Simulation summary

U₂FeN₂ (space group I4/mmm, No. 139) was studied in r2SCAN meta-GGA, where its highest magnetic moment on any atom equals 1.99 μB, its net magnetization equals 0.47 T and its absolute value of the spin polarization at EF equals 67 %.
Experiment gives VFe2O4 (spinel, Fd-3m) a saturation moment per atom of 0.109 μB (4 K). Within r2SCAN meta-GGA, VFe₂O₄ (space group Imma, No. 74) is found to have a highest magnetic moment on any atom of 3.62 μB, a net magnetization of 0.32 T, an absolute value of the spin polarization at EF of 10 % and a ferromagnetic stabilization energy relative to the lowest competing magnetic order of -217 meV per magnetic atom.
Within r2SCAN+rVV10, Ga₂Hg₅Br₈ (space group P1̄, No. 2) is found to have a density of 6.58 g cm⁻³, an energy above the lowest-energy combination of other phases of 0 meV/atom and a cohesion energy of 2.08 eV/atom.
Within r2SCAN meta-GGA, MgNi (space group P4/mmm) is found to have a mean atomic volume of 14 Å³ per atom.
Within r2SCAN meta-GGA, Mo₂AlKO₈ (space group P3̄m1, No. 164) is found to have a G-modulus of 31 GPa and an elastic modulus of 75 GPa.
GaNa₂BO₄ (space group I4̄, No. 82) was studied in r2SCAN meta-GGA, where its net magnetization equals 0.0 Bohr magnetons per atom.
ReTiSi (space group P6̄2m, No. 189) was studied in r2SCAN meta-GGA, where its density equals 10.17 g cm⁻³, its energy above the lowest-energy combination of other phases equals -225 meV/atom, its cohesion energy equals 6.42 eV/atom and its DOS(EF) equals 0.21 per eV per atom.
Al₂Pd₅U (space group I4/mmm, No. 139) was studied in r2SCAN meta-GGA (remark: the magnetic order is undecided), where its net magnetization equals 0.3 Bohr magnetons per atom.
Li2CaThSe4 (space group Pm) was studied in rev-vdW-DF2, where its calculated energy band gap equals 2.2 eV.
K2TiS3 (space group C2/c) was studied in r2SCAN meta-GGA, where its density equals 2.31 g cm⁻³ and its cohesion energy equals 4.14 eV/atom.
Bi₂CsO₃I (space group R3m, No. 160) was studied in r2SCAN+rVV10, where its density equals 5.87 g cm⁻³, its energy above the lowest-energy combination of other phases equals 107 meV/atom and its cohesion energy equals 3.61 eV/atom.
InOF (space group Fddd, No. 70) was studied in DFT (PBE), where its compression modulus equals 135 GPa.
Within r2SCAN meta-GGA, AgKF₃ (space group Pnma, No. 62) is found to have a maximum altermagnetic spin splitting of 0.03 eV, an avg. altermagnetic splitting ΔE_avg of 0.003 eV and an energy by which the lowest altermagnetic ordering is favored over its best non-AM competitor of 0.5 meV per magnetic atom.
CuKTe (space group P6₃/mmc, No. 194) was studied in r2SCAN meta-GGA, where its density equals 4.45 g cm⁻³, its energy above the lowest-energy combination of other phases equals -18 meV/atom and its cohesion energy equals 3.04 eV/atom.
Experiment gives WY2O6 (P212121) a volume of 13.01 Å³/atom (diffraction). Within r2SCANh, WY₂O₆ (space group P2/c, No. 13) is found to have a mean atomic volume of 12 Å³ per atom.
AlKICl₃ (space group Pna2₁, No. 33) was studied in DD-r2SCANH with spin-orbit coupling, where its DD-r2SCANH minimum direct gap minus fundamental gap equals 0.01 eV.
Within G0W0@r2SCAN, NbRhBa₂O₆ (space group Cmcm, No. 63) (start: r²SCAN) is found to have a lowest direct r2SCAN+G0W0 bandgap of 1.38 eV and an Eg,dir − Eg (G0W0 on r2SCAN) of 0.11 eV.
Within r2SCAN+rVV10, ZrHfBr₄F₂ (space group P2/m, No. 10) is found to have a density of 5.21 g cm⁻³, an energy above the lowest-energy combination of other phases of 33 meV/atom and a cohesion energy of 4.85 eV/atom.
Cu₃TbS₃ (space group R3̄, No. 148) was studied in HSE06 hybrid DFT, where its enthalpy of formation equals -1.1 eV/atom.
Within r2SCAN meta-GGA, MnCoBe₂O₄ (space group I4̄, No. 82) is found to have a density of 4.48 g cm⁻³ and a cohesion energy of 5.55 eV/atom.
Within DFT (PBE), HfCuKTe₃ (space group Cmcm, No. 63) is found to have a density of 6.09 g cm⁻³, a cohesion energy of 3.76 eV/atom and a DOS(EF) of 0.07 per eV per atom.
La₆Ba₂O₁₁ (space group P3̄m1, No. 164) was studied in r2SCAN+rVV10, where its enthalpy of formation equals -3.5 eV/atom.
Within HSE06 hybrid DFT, ThCa₂O₄ (space group Pbam, No. 55) is found to have a calculated minimum direct energy gap of 5.38 eV.
In the lab, Bi2O3 (β, tetragonal, P-421c) shows a band gap of 2.58 eV. Bi₂O₃ (space group Pnma, No. 62) was studied in HSE06 hybrid DFT, where its calculated minimum direct energy gap equals 3.87 eV.